Calculated properties

Crystal  Symmetry  expt.  Functional  Remark  Theoretical band gap [eV]
ordered Hg0.75Zn0.25S  P-43m  -  DD-RSH-CAM with spin-orbit coupling  -  1.27
Ag2HgSiTeS3  Cm  -  G0W0 with spin-orbit coupling  -  1.20
La8Ti8Sb7AsO48  P312  -  HSE06  -  4.68
BaSc2F8  C2/m  -  r²SCAN  -  6.20
orthorhombic SmInO3  -  band gap = 4.12 eV (orthorhombic perovskite, ceramic, diffuse reflectance spectroscopy)  r²SCAN  4f levels left out  3.41
LiAgSiF6  P-31c  -  G0W0 with spin-orbit coupling  -  7.61
LaCuOTe  P4/nmm  band gap = 2.4 eV (indirect)  r2SCAN+rVV10  -  1.44
Ba24ZnV7O40  I-4m2  -  r2SCAN+U  -  0.55